PBEsol run on LaYPt4Ga4 in P4mm, -2% equibiaxial strain in (001) finished: atomic volume = 18.2 Å³ per atom
LDA run on NaZn2Al2 in I4/mmm, [001]–[110] shear strain: +1.2% finished: density of states N(E) averaged over approximately EF ± 0.2 eV = 0.372 states/eV per atom, strain energy Es = 0.295 meV per atom, shear stress σs = 0.394 GPa
r2SCAN run on Ce3Tl in Pm-3m, +1% equibiaxial strain in (001) (remark: doubtful) finished: atomic volume = 29.6 Å³ per atom
PET-OMAD-S (machine-learned potential) run on Ge6TeS2Se3 in Cm (remark: without LO-TO splitting) finished: highest-frequency Γ mode without LO–TO splitting = 273 cm-1
r2SCAN+SOC run on LiAuS in P63/mmc finished: atomic volume = 18.1 Å³ per atom; vs experiment: LiAuS (Fddd): volume = 18.69 Å³/atom (153 K, diffraction)
PBE run on K3NbO8 in I-42m finished: electron effective mass = 2.48 m0
GFN1-xTB (tight binding) run on Al3PAs2 in P63mc finished: incompressibility = 68 GPa
PBEsol run on RuNbO4 in Cmmm finished: incompressibility = 258 GPa
PBE+D3(BJ) run on ordered ReSe1.5Te0.5 in P-3m1 (remark: without LO-TO splitting) finished: highest-frequency Γ mode without LO–TO splitting = 241 cm-1
rVV10 run on SnZnS2 in Pm, uniaxial [100] strain of +2%, laterally clamped finished: strain energy Es = 0.806 meV per atom, stress along the uniaxial loading direction (positive for tension) = 0.477 GPa
PBE run on MgCdTe2 in P-4m2 finished: formation energy from the elements = -0.66 eV atom⁻¹
MACE-MPA-0 (machine-learned potential) run on NaCl-type ZrS finished: formation energy from the elements = -1.35 eV atom⁻¹